DFT results

With r²SCAN, we obtain for RbSb2Se4 (P-1) a lattice thermal conductivity κa at 300 K from r2SCAN BTE calculations of 0.39 W/(m·K), a lattice thermal conductivity along the b axis at 300 K (BTE, r2SCAN) of 0.68 W/(m·K), a c-axis κ_lat at 300 K from first-principles Boltzmann transport (r²SCAN) of 0.46 W/(m·K), a phonon mean free path at 50% cumulative lattice thermal conductivity at 300 K (BTE, r2SCAN) of 7.9 nm, an isotropic average of the lattice thermal conductivity tensor at 300 K without isotopic disorder (phonon Boltzmann equation, r2SCAN meta-GGA) of 0.51 W/(m·K) and a four-phonon contribution to the total scattering rate of heat-carrying phonons at 300 K (BTE, r2SCAN) of 11.6 %. Calculations on Cu2CdSnSeS3 (Cm) with r2SCAN+rVV10 yield a lattice thermal conductivity κa at 300 K from r2SCAN BTE calculations of 5.83 W/(m·K), a lattice thermal conductivity along the b axis at 300 K (BTE, r2SCAN) of 5.08 W/(m·K), a c-axis κ_lat at 300 K from first-principles Boltzmann transport (r²SCAN) of 4.94 W/(m·K), a phonon mean free path at 50% cumulative lattice thermal conductivity at 300 K (BTE, r2SCAN) of 150.2 nm, an isotropic average of the lattice thermal conductivity tensor at 300 K without isotopic disorder (phonon Boltzmann equation, r2SCAN meta-GGA) of 5.23 W/(m·K) and a four-phonon contribution to the total scattering rate of heat-carrying phonons at 300 K (BTE, r2SCAN) of 19.2 %. Calculations on scheelite SrWO4 (I41/a) with r²SCAN yield a lattice thermal conductivity κa at 300 K from r2SCAN BTE calculations of 3.17 W/(m·K), a lattice thermal conductivity along the b axis at 300 K (BTE, r2SCAN) of 3.17 W/(m·K), a c-axis κ_lat at 300 K from first-principles Boltzmann transport (r²SCAN) of 3.02 W/(m·K), a phonon mean free path at 50% cumulative lattice thermal conductivity at 300 K (BTE, r2SCAN) of 19.2 nm, an isotropic average of the lattice thermal conductivity tensor at 300 K without isotopic disorder (phonon Boltzmann equation, r2SCAN meta-GGA) of 3.13 W/(m·K) and a four-phonon contribution to the total scattering rate of heat-carrying phonons at 300 K (BTE, r2SCAN) of 6.1 %. In the lab, SrWO4 (I41/a) shows a thermal conductivity of 3.133 W/(m K) (in the basal plane, 303.15 K, laser flash diffusivity with DSC specific heat) and a thermal conductivity of 2.948 W/(m K) (along c, 303.15 K, laser flash diffusivity with DSC specific heat). With r²SCAN, we obtain for BaGeS3 (P2_1/c) a lattice thermal conductivity κa at 300 K from r2SCAN BTE calculations of 0.55 W/(m·K), a lattice thermal conductivity along the b axis at 300 K (BTE, r2SCAN) of 1.14 W/(m·K), a c-axis κ_lat at 300 K from first-principles Boltzmann transport (r²SCAN) of 0.74 W/(m·K), a phonon mean free path at 50% cumulative lattice thermal conductivity at 300 K (BTE, r2SCAN) of 19.2 nm, an isotropic average of the lattice thermal conductivity tensor at 300 K without isotopic disorder (phonon Boltzmann equation, r2SCAN meta-GGA) of 0.81 W/(m·K) and a four-phonon contribution to the total scattering rate of heat-carrying phonons at 300 K (BTE, r2SCAN) of 13.9 %. With r²SCAN, we obtain for Pb3GeO5 (P21) a lattice thermal conductivity κa at 300 K from r2SCAN BTE calculations of 0.82 W/(m·K), a lattice thermal conductivity along the b axis at 300 K (BTE, r2SCAN) of 0.81 W/(m·K), a c-axis κ_lat at 300 K from first-principles Boltzmann transport (r²SCAN) of 0.99 W/(m·K), a phonon mean free path at 50% cumulative lattice thermal conductivity at 300 K (BTE, r2SCAN) of 11.3 nm, an isotropic average of the lattice thermal conductivity tensor at 300 K without isotopic disorder (phonon Boltzmann equation, r2SCAN meta-GGA) of 0.88 W/(m·K) and a four-phonon contribution to the total scattering rate of heat-carrying phonons at 300 K (BTE, r2SCAN) of 19.2 %. With r2SCAN+rVV10, we obtain for Cs2AgTaTe4 (Fddd) a lattice thermal conductivity κa at 300 K from r2SCAN BTE calculations of 0.68 W/(m·K), a lattice thermal conductivity along the b axis at 300 K (BTE, r2SCAN) of 0.38 W/(m·K), a c-axis κ_lat at 300 K from first-principles Boltzmann transport (r²SCAN) of 0.24 W/(m·K), a phonon mean free path at 50% cumulative lattice thermal conductivity at 300 K (BTE, r2SCAN) of 14.3 nm, an isotropic average of the lattice thermal conductivity tensor at 300 K without isotopic disorder (phonon Boltzmann equation, r2SCAN meta-GGA) of 0.43 W/(m·K) and a four-phonon contribution to the total scattering rate of heat-carrying phonons at 300 K (BTE, r2SCAN) of 15.0 %. Calculations on Sr2Sn (Pnma) with r²SCAN yield a lattice thermal conductivity κa at 300 K from r2SCAN BTE calculations of 1.02 W/(m·K), a lattice thermal conductivity along the b axis at 300 K (BTE, r2SCAN) of 1.08 W/(m·K), a c-axis κ_lat at 300 K from first-principles Boltzmann transport (r²SCAN) of 1.06 W/(m·K), a phonon mean free path at 50% cumulative lattice thermal conductivity at 300 K (BTE, r2SCAN) of 11.6 nm, an isotropic average of the lattice thermal conductivity tensor at 300 K without isotopic disorder (phonon Boltzmann equation, r2SCAN meta-GGA) of 1.06 W/(m·K) and a four-phonon contribution to the total scattering rate of heat-carrying phonons at 300 K (BTE, r2SCAN) of 9.0 %. With r2SCAN+rVV10, we obtain for RbGe3As3 (Pnma) a lattice thermal conductivity κa at 300 K from r2SCAN BTE calculations of 1.20 W/(m·K), a lattice thermal conductivity along the b axis at 300 K (BTE, r2SCAN) of 5.69 W/(m·K), a c-axis κ_lat at 300 K from first-principles Boltzmann transport (r²SCAN) of 0.43 W/(m·K), a phonon mean free path at 50% cumulative lattice thermal conductivity at 300 K (BTE, r2SCAN) of 17.6 nm, an isotropic average of the lattice thermal conductivity tensor at 300 K without isotopic disorder (phonon Boltzmann equation, r2SCAN meta-GGA) of 2.55 W/(m·K) and a four-phonon contribution to the total scattering rate of heat-carrying phonons at 300 K (BTE, r2SCAN) of 11.0 %. Calculations on hexagonal CdS with r2SCAN+rVV10 yield a lattice thermal conductivity κa at 300 K from r2SCAN BTE calculations of 10.42 W/(m·K), a lattice thermal conductivity along the b axis at 300 K (BTE, r2SCAN) of 10.42 W/(m·K), a c-axis κ_lat at 300 K from first-principles Boltzmann transport (r²SCAN) of 11.28 W/(m·K), a phonon mean free path at 50% cumulative lattice thermal conductivity at 300 K (BTE, r2SCAN) of 89.6 nm, an isotropic average of the lattice thermal conductivity tensor at 300 K without isotopic disorder (phonon Boltzmann equation, r2SCAN meta-GGA) of 11.14 W/(m·K) and a four-phonon contribution to the total scattering rate of heat-carrying phonons at 300 K (BTE, r2SCAN) of 38.4 %. As measured, it has a thermal conductivity of 14 W/(m K) (greenockite, in the basal plane) and a thermal conductivity of 20 W/(m K) (along c, 300 K). Calculations on ScNbNi2Sn2 (R3m) with r2SCAN+rVV10 yield a lattice thermal conductivity κa at 300 K from r2SCAN BTE calculations of 13.11 W/(m·K), a lattice thermal conductivity along the b axis at 300 K (BTE, r2SCAN) of 13.11 W/(m·K), a c-axis κ_lat at 300 K from first-principles Boltzmann transport (r²SCAN) of 11.18 W/(m·K), a phonon mean free path at 50% cumulative lattice thermal conductivity at 300 K (BTE, r2SCAN) of 62.6 nm, an isotropic average of the lattice thermal conductivity tensor at 300 K without isotopic disorder (phonon Boltzmann equation, r2SCAN meta-GGA) of 12.89 W/(m·K) and a four-phonon contribution to the total scattering rate of heat-carrying phonons at 300 K (BTE, r2SCAN) of 3.0 %. Calculations on Cu2GaAlSe4 (I-4) with r²SCAN yield a lattice thermal conductivity κa at 300 K from r2SCAN BTE calculations of 6.80 W/(m·K), a lattice thermal conductivity along the b axis at 300 K (BTE, r2SCAN) of 6.80 W/(m·K), a c-axis κ_lat at 300 K from first-principles Boltzmann transport (r²SCAN) of 6.83 W/(m·K), a phonon mean free path at 50% cumulative lattice thermal conductivity at 300 K (BTE, r2SCAN) of 242.8 nm, an isotropic average of the lattice thermal conductivity tensor at 300 K without isotopic disorder (phonon Boltzmann equation, r2SCAN meta-GGA) of 6.86 W/(m·K) and a four-phonon contribution to the total scattering rate of heat-carrying phonons at 300 K (BTE, r2SCAN) of 14.0 %. With r²SCAN, we obtain for rutile-type ZnF2 a lattice thermal conductivity κa at 300 K from r2SCAN BTE calculations of 6.97 W/(m·K), a lattice thermal conductivity along the b axis at 300 K (BTE, r2SCAN) of 6.97 W/(m·K), a c-axis κ_lat at 300 K from first-principles Boltzmann transport (r²SCAN) of 9.23 W/(m·K), a phonon mean free path at 50% cumulative lattice thermal conductivity at 300 K (BTE, r2SCAN) of 12.1 nm, an isotropic average of the lattice thermal conductivity tensor at 300 K without isotopic disorder (phonon Boltzmann equation, r2SCAN meta-GGA) of 7.81 W/(m·K) and a four-phonon contribution to the total scattering rate of heat-carrying phonons at 300 K (BTE, r2SCAN) of 12.7 %. With r2SCAN+rVV10, we obtain for Ag2BeSiTe4 (I-4) a lattice thermal conductivity κa at 300 K from r2SCAN BTE calculations of 1.57 W/(m·K), a lattice thermal conductivity along the b axis at 300 K (BTE, r2SCAN) of 1.57 W/(m·K), a c-axis κ_lat at 300 K from first-principles Boltzmann transport (r²SCAN) of 1.31 W/(m·K), a phonon mean free path at 50% cumulative lattice thermal conductivity at 300 K (BTE, r2SCAN) of 38.2 nm, an isotropic average of the lattice thermal conductivity tensor at 300 K without isotopic disorder (phonon Boltzmann equation, r2SCAN meta-GGA) of 1.50 W/(m·K) and a four-phonon contribution to the total scattering rate of heat-carrying phonons at 300 K (dispersion-corrected r2SCAN) of 23.1 %. With r²SCAN, we obtain for antifluorite Mg2Si a lattice thermal conductivity κa at 300 K from r2SCAN BTE calculations of 12.44 W/(m·K), a lattice thermal conductivity along the b axis at 300 K (BTE, r2SCAN) of 12.44 W/(m·K), a c-axis κ_lat at 300 K from first-principles Boltzmann transport (r²SCAN) of 12.44 W/(m·K), a phonon mean free path at 50% cumulative lattice thermal conductivity at 300 K (BTE, r2SCAN) of 27.6 nm, an isotropic average of the lattice thermal conductivity tensor at 300 K without isotopic disorder (phonon Boltzmann equation, r2SCAN meta-GGA) of 13.53 W/(m·K) and a four-phonon contribution to the total scattering rate of heat-carrying phonons at 300 K (BTE, r2SCAN) of 8.4 %. Experiment gives it a thermal conductivity of 7.9 W/(m K) (antifluorite, lattice part) and a thermal conductivity of 8 W/(m K) (300 K, lattice part, approximate). With r2SCAN+rVV10, we obtain for Ag2CdSnTe4 (I-42m) a lattice thermal conductivity κa at 300 K from r2SCAN BTE calculations of 0.98 W/(m·K), a lattice thermal conductivity along the b axis at 300 K (BTE, r2SCAN) of 0.98 W/(m·K), a c-axis κ_lat at 300 K from first-principles Boltzmann transport (r²SCAN) of 0.82 W/(m·K), a phonon mean free path at 50% cumulative lattice thermal conductivity at 300 K (BTE, r2SCAN) of 17.4 nm, an isotropic average of the lattice thermal conductivity tensor at 300 K without isotopic disorder (phonon Boltzmann equation, r2SCAN meta-GGA) of 0.93 W/(m·K) and a four-phonon contribution to the total scattering rate of heat-carrying phonons at 300 K (BTE, r2SCAN) of 36.5 %. With r²SCAN, we obtain for zinc-blende CaS a lattice thermal conductivity κa at 300 K from r2SCAN BTE calculations of 16.30 W/(m·K), a lattice thermal conductivity along the b axis at 300 K (BTE, r2SCAN) of 16.30 W/(m·K), a c-axis κ_lat at 300 K from first-principles Boltzmann transport (r²SCAN) of 16.30 W/(m·K), a phonon mean free path at 50% cumulative lattice thermal conductivity at 300 K (BTE, r2SCAN) of 29.1 nm, an isotropic average of the lattice thermal conductivity tensor at 300 K without isotopic disorder (phonon Boltzmann equation, r2SCAN meta-GGA) of 16.51 W/(m·K) and a four-phonon contribution to the total scattering rate of heat-carrying phonons at 300 K (BTE, r2SCAN) of 9.7 %. Calculations on Cd6GeO8 (Fm-3m) with r²SCAN yield a lattice thermal conductivity κa at 300 K from r2SCAN BTE calculations of 5.01 W/(m·K), a lattice thermal conductivity along the b axis at 300 K (BTE, r2SCAN) of 5.01 W/(m·K), a c-axis κ_lat at 300 K from first-principles Boltzmann transport (r²SCAN) of 5.01 W/(m·K), a phonon mean free path at 50% cumulative lattice thermal conductivity at 300 K (BTE, r2SCAN) of 57.2 nm, an isotropic average of the lattice thermal conductivity tensor at 300 K without isotopic disorder (phonon Boltzmann equation, r2SCAN meta-GGA) of 5.05 W/(m·K) and a four-phonon contribution to the total scattering rate of heat-carrying phonons at 300 K (BTE, r2SCAN) of 8.4 %. With r2SCAN+rVV10, we obtain for Hg2Cd2ZnTe5 (I-4m2) a lattice thermal conductivity κa at 300 K from r2SCAN BTE calculations of 0.86 W/(m·K), a lattice thermal conductivity along the b axis at 300 K (BTE, r2SCAN) of 0.86 W/(m·K), a c-axis κ_lat at 300 K from first-principles Boltzmann transport (r²SCAN) of 0.52 W/(m·K), a phonon mean free path at 50% cumulative lattice thermal conductivity at 300 K (BTE, r2SCAN) of 7.6 nm, an isotropic average of the lattice thermal conductivity tensor at 300 K without isotopic disorder (phonon Boltzmann equation, r2SCAN meta-GGA) of 0.76 W/(m·K) and a four-phonon contribution to the total scattering rate of heat-carrying phonons at 300 K (BTE, r2SCAN) of 37.9 %. With r²SCAN, we obtain for TmGaO3 (P63cm) a lattice thermal conductivity κa at 300 K from r2SCAN BTE calculations of 14.63 W/(m·K), a lattice thermal conductivity along the b axis at 300 K (BTE, r2SCAN) of 14.63 W/(m·K), a c-axis κ_lat at 300 K from first-principles Boltzmann transport (r²SCAN) of 17.91 W/(m·K), a phonon mean free path at 50% cumulative lattice thermal conductivity at 300 K (BTE, r2SCAN) of 143.0 nm, an isotropic average of the lattice thermal conductivity tensor at 300 K without isotopic disorder (phonon Boltzmann equation, r2SCAN meta-GGA) of 15.81 W/(m·K) and a four-phonon contribution to the total scattering rate of heat-carrying phonons at 300 K (BTE, r2SCAN) of 3.0 %. With r2SCAN+rVV10, we obtain for CsLiZnS2 (I-4m2) a lattice thermal conductivity κa at 300 K from r2SCAN BTE calculations of 4.03 W/(m·K), a lattice thermal conductivity along the b axis at 300 K (BTE, r2SCAN) of 4.03 W/(m·K), a c-axis κ_lat at 300 K from first-principles Boltzmann transport (r²SCAN) of 2.39 W/(m·K), a phonon mean free path at 50% cumulative lattice thermal conductivity at 300 K (BTE, r2SCAN) of 28.3 nm, an isotropic average of the lattice thermal conductivity tensor at 300 K without isotopic disorder (phonon Boltzmann equation, r2SCAN meta-GGA) of 3.54 W/(m·K) and a four-phonon contribution to the total scattering rate of heat-carrying phonons at 300 K (BTE, r2SCAN) of 12.5 %. With r²SCAN, we obtain for CuZn2AlTe4 (I-42m) a lattice thermal conductivity κa at 300 K from r2SCAN BTE calculations of 11.29 W/(m·K), a lattice thermal conductivity along the b axis at 300 K (BTE, r2SCAN) of 11.29 W/(m·K), a c-axis κ_lat at 300 K from first-principles Boltzmann transport (r²SCAN) of 11.22 W/(m·K), a phonon mean free path at 50% cumulative lattice thermal conductivity at 300 K (BTE, r2SCAN) of 203.5 nm, an isotropic average of the lattice thermal conductivity tensor at 300 K without isotopic disorder (phonon Boltzmann equation, r2SCAN meta-GGA) of 11.55 W/(m·K) and a four-phonon contribution to the total scattering rate of heat-carrying phonons at 300 K (BTE, r2SCAN) of 15.1 %. With r2SCAN+rVV10, we obtain for AgCuCdSiTe4 (I-4) a lattice thermal conductivity κa at 300 K from r2SCAN BTE calculations of 2.10 W/(m·K), a lattice thermal conductivity along the b axis at 300 K (BTE, r2SCAN) of 2.10 W/(m·K), a c-axis κ_lat at 300 K from first-principles Boltzmann transport (r²SCAN) of 1.75 W/(m·K), a phonon mean free path at 50% cumulative lattice thermal conductivity at 300 K (BTE, r2SCAN) of 89.0 nm, an isotropic average of the lattice thermal conductivity tensor at 300 K without isotopic disorder (phonon Boltzmann equation, r2SCAN meta-GGA) of 2.01 W/(m·K) and a four-phonon contribution to the total scattering rate of heat-carrying phonons at 300 K (BTE, r2SCAN) of 20.0 %. With r²SCAN, we obtain for cassiterite (SnO2) a lattice thermal conductivity κa at 300 K from r2SCAN BTE calculations of 39.25 W/(m·K), a lattice thermal conductivity along the b axis at 300 K (BTE, r2SCAN) of 39.25 W/(m·K), a c-axis κ_lat at 300 K from first-principles Boltzmann transport (r²SCAN) of 59.83 W/(m·K), a phonon mean free path at 50% cumulative lattice thermal conductivity at 300 K (BTE, r2SCAN) of 80.5 nm, an isotropic average of the lattice thermal conductivity tensor at 300 K without isotopic disorder (phonon Boltzmann equation, r2SCAN meta-GGA) of 48.73 W/(m·K) and a four-phonon contribution to the total scattering rate of heat-carrying phonons at 300 K (BTE, r2SCAN) of 3.8 %. Experimentally, it has a thermal conductivity of 55 W/(m K) (rutile, in the basal plane) and a thermal conductivity of 98 W/(m K) (along c, 300 K). With r²SCAN, we obtain for Mg2CdZn2Te5 (I-4m2) a lattice thermal conductivity κa at 300 K from r2SCAN BTE calculations of 7.14 W/(m·K), a lattice thermal conductivity along the b axis at 300 K (BTE, r2SCAN) of 7.14 W/(m·K), a c-axis κ_lat at 300 K from first-principles Boltzmann transport (r²SCAN) of 4.11 W/(m·K), a phonon mean free path at 50% cumulative lattice thermal conductivity at 300 K (BTE, r2SCAN) of 103.8 nm, an isotropic average of the lattice thermal conductivity tensor at 300 K without isotopic disorder (phonon Boltzmann equation, r2SCAN meta-GGA) of 6.31 W/(m·K) and a four-phonon contribution to the total scattering rate of heat-carrying phonons at 300 K (BTE, r2SCAN) of 19.5 %. With r²SCAN, we obtain for OsSn (P213) a lattice thermal conductivity κa at 300 K from r2SCAN BTE calculations of 3.41 W/(m·K), a lattice thermal conductivity along the b axis at 300 K (BTE, r2SCAN) of 3.41 W/(m·K), a c-axis κ_lat at 300 K from first-principles Boltzmann transport (r²SCAN) of 3.41 W/(m·K), a phonon mean free path at 50% cumulative lattice thermal conductivity at 300 K (BTE, r2SCAN) of 22.0 nm, an isotropic average of the lattice thermal conductivity tensor at 300 K without isotopic disorder (phonon Boltzmann equation, r2SCAN meta-GGA) of 3.44 W/(m·K) and a four-phonon contribution to the total scattering rate of heat-carrying phonons at 300 K (BTE, r2SCAN) of 4.7 %. Calculations on Mg2SnSiAs4 (I-4) with r²SCAN yield a lattice thermal conductivity κa at 300 K from r2SCAN BTE calculations of 14.44 W/(m·K), a lattice thermal conductivity along the b axis at 300 K (BTE, r2SCAN) of 14.44 W/(m·K), a c-axis κ_lat at 300 K from first-principles Boltzmann transport (r²SCAN) of 14.51 W/(m·K), a phonon mean free path at 50% cumulative lattice thermal conductivity at 300 K (BTE, r2SCAN) of 230.3 nm, an isotropic average of the lattice thermal conductivity tensor at 300 K without isotopic disorder (phonon Boltzmann equation, r2SCAN meta-GGA) of 14.77 W/(m·K) and a four-phonon contribution to the total scattering rate of heat-carrying phonons at 300 K (BTE, r2SCAN) of 9.2 %. With r2SCAN+rVV10, we obtain for CdAlBiTe (R3m) a lattice thermal conductivity κa at 300 K from r2SCAN BTE calculations of 6.50 W/(m·K), a lattice thermal conductivity along the b axis at 300 K (BTE, r2SCAN) of 6.50 W/(m·K), a c-axis κ_lat at 300 K from first-principles Boltzmann transport (r²SCAN) of 5.76 W/(m·K), a phonon mean free path at 50% cumulative lattice thermal conductivity at 300 K (BTE, r2SCAN) of 89.5 nm, an isotropic average of the lattice thermal conductivity tensor at 300 K without isotopic disorder (phonon Boltzmann equation, r2SCAN meta-GGA) of 6.33 W/(m·K) and a four-phonon contribution to the total scattering rate of heat-carrying phonons at 300 K (BTE, r2SCAN) of 26.7 %. Calculations on AgZn2InPo4 (I-42m) with r²SCAN (remark: without scattering by electrons) yield a lattice thermal conductivity κa at 300 K from r2SCAN BTE calculations of 2.07 W/(m·K), a lattice thermal conductivity along the b axis at 300 K (BTE, r2SCAN) of 2.07 W/(m·K), a c-axis κ_lat at 300 K from first-principles Boltzmann transport (r²SCAN) of 1.76 W/(m·K), an isotropic average of the lattice thermal conductivity tensor at 300 K without isotopic disorder (phonon Boltzmann equation, r2SCAN meta-GGA) of 1.98 W/(m·K) and a max. principal κL (300 K, BTE, r2SCAN) of 2.07 W/(m·K). Calculations on Ag2ZnSiS4 (I-4) with r2SCAN+rVV10 yield a lattice thermal conductivity κa at 300 K from r2SCAN BTE calculations of 0.77 W/(m·K), a lattice thermal conductivity along the b axis at 300 K (BTE, r2SCAN) of 0.77 W/(m·K), a c-axis κ_lat at 300 K from first-principles Boltzmann transport (r²SCAN) of 0.49 W/(m·K), a phonon mean free path at 50% cumulative lattice thermal conductivity at 300 K (BTE, r2SCAN) of 4.4 nm, an isotropic average of the lattice thermal conductivity tensor at 300 K without isotopic disorder (phonon Boltzmann equation, r2SCAN meta-GGA) of 0.68 W/(m·K) and a four-phonon contribution to the total scattering rate of heat-carrying phonons at 300 K (BTE, r2SCAN) of 33.9 %. Calculations on NaBeAs (P6_3/mmc) with r2SCAN+rVV10 yield a lattice thermal conductivity κa at 300 K from r2SCAN BTE calculations of 14.90 W/(m·K), a lattice thermal conductivity along the b axis at 300 K (BTE, r2SCAN) of 14.90 W/(m·K), a c-axis κ_lat at 300 K from first-principles Boltzmann transport (r²SCAN) of 3.17 W/(m·K), a phonon mean free path at 50% cumulative lattice thermal conductivity at 300 K (BTE, r2SCAN) of 32.9 nm, an isotropic average of the lattice thermal conductivity tensor at 300 K without isotopic disorder (phonon Boltzmann equation, r2SCAN meta-GGA) of 10.99 W/(m·K) and a four-phonon contribution to the total scattering rate of heat-carrying phonons at 300 K (BTE, r2SCAN) of 30.0 %. With r²SCAN, we obtain for YVO4 (I4_1/amd) a lattice thermal conductivity κa at 300 K from r2SCAN BTE calculations of 8.04 W/(m·K), a lattice thermal conductivity along the b axis at 300 K (BTE, r2SCAN) of 8.04 W/(m·K), a c-axis κ_lat at 300 K from first-principles Boltzmann transport (r²SCAN) of 11.30 W/(m·K), a phonon mean free path at 50% cumulative lattice thermal conductivity at 300 K (BTE, r2SCAN) of 24.1 nm, an isotropic average of the lattice thermal conductivity tensor at 300 K without isotopic disorder (phonon Boltzmann equation, r2SCAN meta-GGA) of 9.14 W/(m·K) and a four-phonon contribution to the total scattering rate of heat-carrying phonons at 300 K (BTE, r2SCAN) of 9.0 %. In experiments on it, the thermal conductivity is 8.9 W/(m K) (in the basal plane, 295 K, quasi-one-dimensional flash method) and the thermal conductivity is 9.5 W/(m K) (single crystal, along c, undoped, approximate literature average). Calculations on Zn2SiO4-II with r²SCAN yield a lattice thermal conductivity κa at 300 K from r2SCAN BTE calculations of 10.36 W/(m·K), a lattice thermal conductivity along the b axis at 300 K (BTE, r2SCAN) of 10.36 W/(m·K), a c-axis κ_lat at 300 K from first-principles Boltzmann transport (r²SCAN) of 11.18 W/(m·K), a phonon mean free path at 50% cumulative lattice thermal conductivity at 300 K (BTE, r2SCAN) of 80.3 nm, an isotropic average of the lattice thermal conductivity tensor at 300 K without isotopic disorder (phonon Boltzmann equation, r2SCAN meta-GGA) of 10.89 W/(m·K) and a four-phonon contribution to the total scattering rate of heat-carrying phonons at 300 K (BTE, r2SCAN) of 6.3 %.